zinc-blende hafnium carbide by GGA-PBEsol => shear modulus (Hill average) 21.42 GPa, Young's modulus (Hill average) 61.62 GPa, elastic constant C11 172.1 GPa, elastic constant C12 164.4 GPa, elastic constant C44 54.32 GPa [observed: HfC (Fm-3m): Young's modulus = 410 GPa (reference value at or below room temperature); HfC (NaCl type, Fm-3m): shear modulus = 182 GPa (298 K, sample density 11.94 g/cm3, not fully dense)]
LaMgBiSb (P4/nmm) by MACE-MPA-0 (machine-learned potential) => volume 29.3 Å³ per atom
4H-Si (P63/mmc) by rSCAN => computed smallest direct gap 1.438 eV [observed: Si (Fd-3m): smallest direct gap = 3.48 eV]
Mg₂InVO₆ (Cc), +1% equibiaxial strain in (001) by WC => computed band gap 2.08 eV
SnSi9 (I-4m2) by DFT-LDA => volume 21.1 Å³ per atom
HfTi3O8 (C222) by HSE => computed band gap 3.75 eV
SrFe₂ZrO₆ (P4/mmm) by TPSS => density of states within about 0.2 eV of the Fermi level 0.501 states/eV per atom, spin polarisation near the Fermi level -80.00 %, largest spin moment on one atom 0.981 μB
TaNbSe₅ (Cmcm) by vdW-DF-cx => volume 39.1 Å³ per atom
Fe₇Co (Im3̄m), +2% equibiaxial strain in (001) by EAM (force field) => energy relative to the unstrained cell 5.516 meV/atom, mean in-plane stress, positive in tension 3.812 GPa
NbFeSb (F-43m), +4.5% shear strain between [001] and [110] by PET-OMat-S (machine-learned potential) (remark: without LO-TO splitting) => highest zone-center phonon frequency 278 cm⁻¹
TiWCo4 (R-3m) by MACE-MPA-0 (machine-learned potential) => volume 12.3 Å³ per atom
Ga₃AlO₆ (Cm), +1.6% equibiaxial strain in (001) by GGA-PBEsol => mean electron effective mass 0.26 electron masses
GaInAlN₃ (P4mm), keeping the ScInAlN₃ lattice by GGA-PBEsol => computed band gap 0.00 eV
WMoGe₂Si₂ (Amm2) by PET-OMAD-S (machine-learned potential) (remark: without LO-TO splitting) => highest zone-center phonon frequency 360 cm⁻¹
α-beryllium oxide, biaxially strained by +3.6% in the (0001) plane, cell otherwise fixed by GGA-PBE => lowest optical phonon at the zone centre (negative if imaginary) 330.7 cm⁻¹, mean electronic relative permittivity 3.118 [observed: unstrained BeO (P63mc): electronic permittivity = 2.93 (infrared Lorentz oscillator parameter)]
GaAlB₂N₄ (Pmm2) by PBE+rVV10L => mean electron effective mass 0.50 electron masses
GeTe, sheet by DFT-LDA => computed band gap 0.61 eV
TaNb₃Bi₄ (Pmm2) by PET-MAD-S 1.6 (machine-learned potential) => bulk modulus 122 GPa
WTi3Se5Te3 (P3m1), at 0.5 GPa by rVV10 => lattice constant a 3.554 Å, lattice constant c 26.34 Å, density 6.369 g/cm³, mean distance to the nearest neighbour 2.663 Å, shortest distance from Se to its first shell of neighbours 2.601 Å, longest distance from Se to its first shell of neighbours 2.616 Å
AgBiTa₄O₁₂ (P1̄) by SevenNet-0 (machine-learned potential) => shear modulus (Hill average) 18.79 GPa, Young's modulus (Hill average) 49.03 GPa
aluminum (Al) (Fm3̄m) by GGA-PBE => bulk modulus 80 GPa [observed: bulk modulus = 70 GPa]
RuCo2NiSi8 (P2/m) by GGA-PBEsol => formation energy -0.50 eV per atom
δ2-molybdenum mononitride by PET-OMat-S (machine-learned potential) => volume 10.0 Å³ per atom [observed: MoN (P63mc): volume = 10.01 Å³/atom (diffraction)]
YZr2Ni3Al3 (Amm2) by GGA-PBEsol => density of states within about 0.4 eV of the Fermi level 0.592 states/eV per atom
Ca₂HfRuO₆ (P4/mmm) by r²SCAN (remark: doubtful) => net magnetic moment 0.20 μB per atom
CuPt-ordered In₂PAs, -1% equibiaxial strain in (0001) by MACE-MPA-0 (machine-learned potential) => energy relative to the unstrained cell 2.110 meV/atom, mean in-plane stress, positive in tension -1.216 GPa
ReMoTe₄ (Pm) by DFT-LDA => density of states within about 0.4 eV of the Fermi level 0.486 states/eV per atom
Co₃RuSi₄ (R3) by GGA-PBE => computed band gap 0.00 eV
antimony arsenide (SbAs) (P2₁/m) by GGA-PBEsol => energy relative to the R3m order 76.12 meV/atom
Bi₄Sb₂Te₉, 2D slab, +0.5% equibiaxial in-plane strain by GGA-PBEsol => electron affinity 4.47 eV
WMo2N3 (P-6m2), -1% uniaxial strain along [0001] by SevenNet-l3i5 (machine-learned potential) => volume 10.2 Å³ per atom
B₄P₂AsSb (Pmm2) by DFT-LDA => formation energy -0.07 eV per atom